Computed values

Ta2Cu (No. 140) / PET-OMat-S (machine-learned potential) / C44: 74.20 GPa / Poisson's ratio from the Hill-averaged bulk and shear moduli: 0.328 / polycrystalline longitudinal sound velocity: 4.514 km/s / isotropic aggregate VS: 2.284 km/s / Debye temperature from elastic constants: 301.8 K
W (Pm-3n), +2.4% biaxial strain in the (110) plane, other dimensions held / HSE06 / theoretical band gap Eg: 0.0 eV [experiment: unstrained W (β, Pm-3n): band gap 0 eV (a metal, no gap)]
FrNaHgS2 (No. 119) / r2SCAN / electron effective mass: 0.20 mₑ
Mn2CoIn (F-43m) / AM05 (remark: not the ground state) / density of states N(E) averaged over approximately EF ± 0.2 eV: 0.896 states/eV per atom / mean Fermi velocity ⟨vF⟩: 2.622 10⁵ m/s / DOS spin polarization near EF: -41.61 % / largest on-site spin moment: 3.309 μB
Cd2HgS2Te (No. 44) / r2SCAN / theoretical lowest direct bandgap: 0.386 eV
LaRh2Si2P (No. 139) / LDA / density of states N(E) averaged over approximately EF ± 0.2 eV: 0.452 states/eV per atom
KPN2 (No. 227) / HSE06+BSE / refractive index at λ = 589 nm from the Bethe–Salpeter equation: 2.025
BeCd2S3 (No. 156) / AM05 (remark: doubtful: it includes the strain energy of another functional's geometry) / formation energy from the elements: -0.6 eV per atom
RbNa2H3 (No. 71) / HSE06 / theoretical band gap Eg: 4.1 eV
CaSn2S3 (P-3m1) / r2SCAN / unit-cell parameter a: 4.095 Å / lattice constant c: 10.11 Å / D_calc: 4.227 g cm⁻³ / mean nearest-neighbour (NN) spacing: 2.886 Å
ordered Ge0.5Sn0.5 (No. 51), on the lattice of SiSn / PBEsol / density of states N(E) averaged over approximately EF ± 0.2 eV: 0.073 states/eV per atom
Pb5SnS4Se2 (No. 164), +2.4% biaxial strain in the (11-20) plane, other dimensions held / r2SCAN (remark: without LO-TO splitting) / highest-frequency Γ mode without LO–TO splitting: 217 cm⁻¹
InGa2Sn (No. 225) / LAK / mean Fermi velocity ⟨vF⟩: 12.80 10⁵ m/s
KNO2 (No. 8) / HSE06 / formation energy from the elements: -0.9 eV per atom [experiment: formation enthalpy -370.2 kJ/mol (monoclinic, 298 K)]
BaZnO2 (No. 63) / SevenNet-0+D3(BJ) (machine-learned potential) / volume: 16 Å³/atom [experiment: BaZnO2 (P3121): volume 16.84 Å³/atom (diffraction)]
ordered Ba0.5Sr0.5ScTe3 (No. 8) / PBEsol (remark: doubtful) / total (electronic + ionic) dielectric constant: 20